Calculated properties

LDA run on GeSb2S2Te2, sheet (remark: without LO-TO splitting) finished: maximum zone-center phonon frequency (no LO-TO splitting) = 251 cm-1
r²SCAN run on TaNb2C3 (Immm, no. 71), +2% biaxial strain in the (001) plane (remark: without LO-TO splitting) finished: maximum zone-center phonon frequency (no LO-TO splitting) = 634 cm-1
PBE+D3(BJ) run on VSeS (P-6m2, no. 187) (remark: without LO-TO splitting) finished: maximum zone-center phonon frequency (no LO-TO splitting) = 413 cm-1
SevenNet-l3i5 (machine-learned potential) run on wurtzite indium(III) arsenide (P63mc, no. 186), -1.2% biaxial strain in the (11-20) plane (remark: without LO-TO splitting) finished: maximum zone-center phonon frequency (no LO-TO splitting) = 204 cm-1; vs measured: InAs (P63mc): highest zone-centre phonon 217.2 cm⁻¹ (nanostructure, 78 K, Raman scattering)
PET-MAD-S 1.6 (machine-learned potential) run on fluorite-type CoSi2 (Fm-3m) (remark: without LO-TO splitting) finished: maximum zone-center phonon frequency (no LO-TO splitting) = 305 cm-1
PBE run on hexagonal-diamond germanium (P63/mmc, no. 194), +1.5% shear strain between [1-100] and [0001] (remark: without LO-TO splitting) finished: maximum zone-center phonon frequency (no LO-TO splitting) = 283 cm-1; vs measured: unstrained Ge (4-layer polytype, P63/mmc): highest zone-centre phonon 299 cm⁻¹ (powder, Raman)
SevenNet-l3i5+D3(BJ) (machine-learned potential) run on ScNbCl8 (P2, no. 3) (remark: without LO-TO splitting) finished: maximum zone-center phonon frequency (no LO-TO splitting) = 406 cm-1
rev-vdW-DF2 run on CdI2-type hafnium diselenide (remark: without LO-TO splitting) finished: maximum zone-center phonon frequency (no LO-TO splitting) = 224 cm-1
PBE run on hcp Ta (P63/mmc) (remark: without LO-TO splitting) finished: maximum zone-center phonon frequency (no LO-TO splitting) = 184 cm-1
PBE+D3(BJ) run on CaMgAsI (Pmm2, no. 25), +2% biaxial strain in the (001) plane (remark: without LO-TO splitting) finished: maximum zone-center phonon frequency (no LO-TO splitting) = 328 cm-1
SevenNet-l3i5 (machine-learned potential) run on CuZnTe2 (Pmc21) (remark: without LO-TO splitting) finished: maximum zone-center phonon frequency (no LO-TO splitting) = 170 cm-1
MACE-MPA-0 (machine-learned potential) run on iron arsenide (P63/mmc, no. 194) (remark: not the ground state; without LO-TO splitting) finished: maximum zone-center phonon frequency (no LO-TO splitting) = 236 cm-1